Simulation summary

Q: What does DFT (r2SCAN) give for CaCdF4 (P4/mmm)?
A: The volume is 13 Å³/atom.

Task: estimate the DFT (r2SCAN) result for LaNiAl3 (I4mm).
Answer: volume 19 Å³/atom

Task: estimate the PBEsol+D4 result for Al2NP (P-4m2).
Answer: volume 14 Å³/atom

Q: What does optB88-vdW give for Rb2InSbTe4 (P2/m)?
A: The volume is 37 Å³/atom.

Task: estimate the GAM result for ZrWSi (Ima2).
Answer: volume 16 Å³/atom

Task: estimate the PBEsol+D3 result for NaHS (sodium bisulfide) (I4/m).
Answer: volume 16 Å³/atom

Task: estimate the DFT (r2SCAN) result for KGaSe2 (I-42d).
Answer: volume 29 Å³/atom

Task: estimate the MACE-MPA-0 (machine-learned potential) result for ZnPbF6 (R-3) (uniaxial [1-100] strain of +2%).
Answer: volume 16 Å³/atom
Experiment gives unstrained ZnPbF6 (R-3) a volume of 13.86 Å³/atom (diffraction).

Q: What does DFT-PBEsol give for LaYO4 (P1) (+1.5% biaxial strain in the (010) plane)?
A: The volume is 14 Å³/atom.

Q: What does PET-OMat-S (machine-learned potential) give for ordered LiIn0.5Ga0.5Se2 (I-4) (uniaxial [001] strain of +2%)?
A: The volume is 26 Å³/atom.

Task: estimate the DFT-PBEsol result for GaAl2P2Sb (I-4m2) (at 2 GPa).
Answer: volume 22 Å³/atom

Task: estimate the PBEsol+U result for CuBSSe (Cc).
Answer: volume 15 Å³/atom

Q: What does DFT (LDA) give for Cd2HgSe3 (Imm2)?
A: The volume is 27 Å³/atom.

Q: What does DFT (r2SCAN) give for Ta2CrIr (P4/mmm) (at 8 GPa)?
A: The volume is 15 Å³/atom.

Task: estimate the DFT (r2SCAN) result for AuBiS2 (R-3m) (biaxial ε_∥ = -0.75%, (0001) plane).
Answer: volume 28 Å³/atom

Q: What does HSEsol give for BaLa2O4 (Cmcm)?
A: The volume is 18 Å³/atom.

Task: estimate the DFT-PBEsol result for KYS2 (R3m).
Answer: volume 25 Å³/atom
In experiments on KYS2 (R-3m), the volume is 25.54 Å³/atom (293 K, diffraction).

Task: estimate the OFR2 result for BeZn3Te4 (P-4m2) (biaxial ε_∥ = -2.4%, (100) plane).
Answer: volume 26 Å³/atom

Q: What does DFT (LDA) give for ordered Ge0.125Si0.875 (Cm)?
A: The volume is 20 Å³/atom.

Task: estimate the rSCAN result for MgSeO4 (magnesium selenate) (I-4).
Answer: volume 19 Å³/atom

Task: estimate the TM result for W2Ga (I4/mcm).
Answer: volume 15 Å³/atom

Q: What does DFT-PBEsol give for KF2 (I4/mmm)?
A: The volume is 16 Å³/atom.

Q: What does DFT (LDA) give for SnPb2ZnSeTe3 (Pm)?
A: The volume is 29 Å³/atom.

Q: What does DFT-PBEsol give for CdBe5S5Se (P3m1)?
A: The volume is 16 Å³/atom.